We ran HSE06 hybrid DFT on Zr2Ni4GaSb (P-3m1) (+2% uniaxial strain along [1-100]) and found that its calculated E_gap is 0.00 eV. We ran DFT (PBEsol) on MoP2 (Cmc21) (at 6 GPa) and found that its calculated E_gap is 0.00 eV. Measurements on MoP2 (orthorhombic Cmc21) at ambient pressure find a band gap of 0 eV (metallic, no gap). We ran r2SCAN meta-GGA on cubic scandium dodecaboride (at 3 GPa) and found that its calculated E_gap is 0.00 eV. When ScB12 (phase not stated) at ambient pressure is measured, the band gap is 0 eV (a metal, no gap). We ran N12 on hexagonal-diamond Ge (P63/mmc) (+3% shear strain between [0001] and [1-100]) and found that its calculated E_gap is 0.00 eV. When C₄N₅S₃ (P1̄, no. 2) (at 4 GPa) is calculated with HSE12s, the calculated E_gap is 0.00 eV. We ran HSEsol on Bi₂RuAlO₆ (R3̄, no. 148) (+1.5% biaxial strain in the (0001) plane) and found that its calculated E_gap is 0.00 eV. We ran AM05 on PdCrO₄ (Cmmm, no. 65) (spins parallel) and found that its calculated E_gap is 0.00 eV. We ran HSE06 hybrid DFT on ZnPb₃O₄ (Amm2, no. 38) and found that its calculated E_gap is 1.30 eV. When Sb₂STe₂ (P2/m, no. 10) (-1% uniaxial strain along [010]) is calculated with B3PW91, the calculated E_gap is 0.92 eV. We ran PBEsol+DMFT on LaMn₂Si₂N (Cmmm, no. 65) (-0.5% uniaxial strain along [100]) and found that its calculated E_gap is 0.00 eV. We ran HSE12s on HfNi₂Al₅ (I4/mmm, no. 139) (-1.5% biaxial strain in the (001) plane) and found that its calculated E_gap is 0.00 eV. When RbSeO₂F (P2₁/m, no. 11) (+1.6% biaxial strain in the (001) plane, other dimensions held) is calculated with HSE06 hybrid DFT, the calculated E_gap is 5.25 eV.